First-principles data

Formula; Space group; Functional; Computed band gap [eV]; lab value
Li2Mg2Hg3Al2S9; Cm; r²SCAN+rVV10; 2.27; -
Ac4FeAl3O12; R-3m; r²SCAN+U; 2.89; -
BaPd2Se3; P212121; r²SCAN; 0.68; -
Dion–Jacobson layered perovskite KCa2Nb3O10; P21/m; HSE; 3.45; optical gap = 3.5 eV (at an unstated temperature)
RbAsN2; I-42d; r²SCAN; 2.64; -
Cd4Al6O13; R-3; HSE; 2.90; -
LiZn2InO4; I4/mmm; HSE; 2.83; -
NaSn2I3Br2; Cmcm; DD-RSH-CAM with spin-orbit coupling; 2.26; -